Calculated properties

Formula  Space group  Method  Volume [Å³/atom]  experiment
InHgB2C2  P-3m1  r2SCAN+rVV10  12.5  -
TiO2 (anatase)  -  DFT-r2SCAN  11.4  volume = 11.36 Å³/atom (diffraction)